DFT results

compound; space group; case; theory; remark; result; experiment
Sc4Rh2CuZn intermetallic; R-3m; (10-10)-oriented surface, 6.6 Å thin film; DFT-PBEsol; -; density of states within about 0.2 eV of the Fermi energy 0.799 states/eV per atom; -
gamma-molybdenum monocarbide; -; -; HSE03; -; density of states within about 0.4 eV of the Fermi energy 0.178 states/eV per atom; -
Ta2W2C3Si; C2/m; -; PET-MAD-S 1.6 (machine-learned potential); without LO-TO splitting; ω_max(Γ) 669 cm^-1; -
Y5Si3 (yttrium silicide); P6_3/mcm; Pd replacing Y (Pd_Y) (15-fold site), sublattice concentration 1/20; BEEF-vdW; -; density of states within about 0.4 eV of the Fermi energy 0.660 states/eV per atom; -
Mg2Rh2Si (magnesium rhodium silicide); P4/mbm; (100)-oriented surface, 6.1 Å thin film; DFT-r2SCAN; -; "mean distance to the closest neighbouring atom 2.429 Å; z_max − z_min of the slab's atomic positions 4.858 Å; shortest interatomic distance d_min 2.208 Å"; -
ordered Mg0.25Cd0.25Zn0.5O; Cmmm; neutral vacancy on the Cd sublattice (V_Cd), 32 atoms/cell; BEEF-vdW; -; "net magnetic moment of the simulation cell (spin only) 1.92 μ_B; maximum spin magnetic moment on a single atom 0.135 μ_B"; -
MnFe2F8; I-42m; -; DFT-HSE06; not the ground state; maximum spin magnetic moment on a single atom 4.475 μ_B; -
CsCoF3 (cesium cobalt fluoride); P6_3/mmc; -; DFT-r2SCAN; -; volume 18.0 Å^3/atom; CsCoF3 (R-3m): volume = 16.69 Å³/atom (diffraction)
CaScS2 (calcium scandium sulfide); R-3m; neutral N interstitial defect (N_i), 28 atoms/cell; DFT-HSE06; -; density of states within about 0.4 eV of the Fermi energy 0.276 states/eV per atom; -
Sc4PSe2S; P2/m; Cl substituting for S, 1 in 4; MACE-MPA-0 (machine-learned potential); -; ΔE_sub 1.34 eV; -
TiNiCu2; P4/nmm; -; DFT-PBEsol; -; bulk modulus 170 GPa; -
Sc8N5 (scandium nitride); R-3m; neutral Sc interstitial (Sc_i), 52 atoms/cell; r2SCAN+rVV10; -; density of states within about 0.4 eV of the Fermi energy 0.399 states/eV per atom; -
Hf3Ir2RhAl3 intermetallic; P-62m; (10-10)-oriented surface, 12.4 Å thin film; MS-PBEl; -; E_vac − EF 4.09 eV; -
NaCuZrTe3 (sodium copper zirconium telluride); Pnma; (001)-oriented surface, 16.3 Å thin film; HISS; -; calculated VBM–CBM gap 1.09 eV; -
Al3PO7; R3m; neutral Al vacancy, 33-atom cell, from the pure elements; PBEsol+D3; doubtful: it includes the strain energy of another functional's geometry; energy of formation 13.12 eV; -
NbPt2 intermetallic; Immm; In replacing Pt (In_Pt), sublattice concentration 1/18; PET-MAD-S 1.6 (machine-learned potential); -; ΔE_sub 0.93 eV; -